First-principles data

beta-CuCNS in P63mc (biaxial ε∥ = +1%, (10-10) plane) was studied in optPBE-vdW, where its mean atomic volume equals 17.9 A^3/atom. In experiments on unstrained CuCNS (Pbca), the volume is 16.53 Å³/atom (diffraction).